formula	space group	system	method	result	experiment
C2H7N3S2	P-1	under 2 GPa	HSE06+D3(BJ)	calculated minimum direct band gap 2.389 eV	-
AgGa2PSe2	I-4m2	biaxially strained by +1% in the (001) plane, cell otherwise fixed	HSEsol	calculated minimum direct band gap 1.101 eV	-
Y2SnTe4	Cm	under 0.5 GPa	HSE06	calculated minimum direct band gap 1.223 eV; directional harmonic mean hole mass ⟨1/mh*⟩⁻¹ 0.736 m0	-
silver aluminate	I-42d	-	N12	calculated minimum direct band gap 1.329 eV	-
WMo2Se6	P-6m2	biaxially strained by +3% in the (0001) plane, cell otherwise fixed	HSE06+D3	calculated minimum direct band gap 1.450 eV; directional harmonic mean hole mass ⟨1/mh*⟩⁻¹ 0.884 m0; E_strain 25.65 meV per atom; average in-plane stress (tensile positive) 6.353 GPa	-
tetradymite (Bi2Te2S)	R-3m	under +6.75% shear between [1-100] and [0001]	LDA	calculated minimum direct band gap 0.191 eV	unstrained Bi2Te2S (R-3m): band gap 0.22 eV (polycrystal, from the Seebeck coefficient against temperature)
InYAl2N4	P3m1	-	evGW@r²SCAN	calculated minimum direct band gap 2.657 eV	-
ferroelectric LiTaO3	R3c	+2% uniaxial strain along [1-100], other dimensions held	HSE06	calculated minimum direct band gap 5.235 eV; directional harmonic mean hole mass ⟨1/mh*⟩⁻¹ 2.116 m0; E_strain 2.754 meV per atom; uniaxial normal stress (compression negative) 4.568 GPa	unstrained LiTaO3 (R3c): smallest direct gap 4.9 eV (298 K)